Computed values

Bi2GeSnTe5 in R3m ((0001) biaxial strain, ε = -1%) was studied in LDA, where its V/N equals 31 A^3/atom.
Within PBEsol, Al2C4Nb3Ti3 in P-3m1 ((0001) biaxial strain, ε = +1%) is found to have a V/N of 13 A^3/atom.
Within r2SCAN, cubic CaNbO3 is found to have a V/N of 13 A^3/atom.
zinc-blende OZn was studied in r²SCAN+D3(BJ), where its V/N equals 12 A^3/atom. Experimentally, OZn (P63mc) has a volume of 11.90 Å³/atom (298 K, diffraction).
BeGeP2 in I-42d (+3% uniaxial strain along [001]) was studied in RPBE, where its V/N equals 18 A^3/atom.
Within PET-OMAD-S (machine-learned potential), GaS2SbTe in Imm2 is found to have a V/N of 29 A^3/atom.
Within PBEsol, ordered Ge0.75Si0.25O2 in C2/m is found to have a V/N of 9 A^3/atom.
ordered WSe1.5Te0.5 in P3m1 was studied in PBE+D3(BJ), where its V/N equals 21 A^3/atom.
O7ScSi2Y in C2 ((001) biaxial strain, ε = +3.6%) was studied in PET-MAD-S 1.6 (machine-learned potential), where its V/N equals 13 A^3/atom.
Within r2SCAN, ZrTiGe2Si2 in P2 (+1% biaxial strain in the (001) plane) is found to have a V/N of 16 A^3/atom.
BiPd in Cmc21 ((100) biaxial strain, ε = +1.6%) was studied in PBEsol, where its V/N equals 21 A^3/atom. In experiments on unstrained BiPd (Cmc21), the volume is 20.90 Å³/atom (diffraction).
Within MACE-MPA-0 (machine-learned potential), shandite-type Ni3Pb2Se2 is found to have a V/N of 19 A^3/atom. Measurements on it find a volume of 18.59 Å³/atom (diffraction).
ordered In0.5Sc0.5N in P-4m2 ((001) biaxial strain, ε = -1%) was studied in PBEsol, where its V/N equals 15 A^3/atom.
SnSiO4 in Pmma (at 6 GPa) was studied in r2SCAN, where its V/N equals 21 A^3/atom.
LiCoMnO3 in P-1 was studied in PBE+U, where its V/N equals 10 A^3/atom.
Within SevenNet-0 (machine-learned potential), Ni2GeSi in Pmn21 is found to have a V/N of 13 A^3/atom.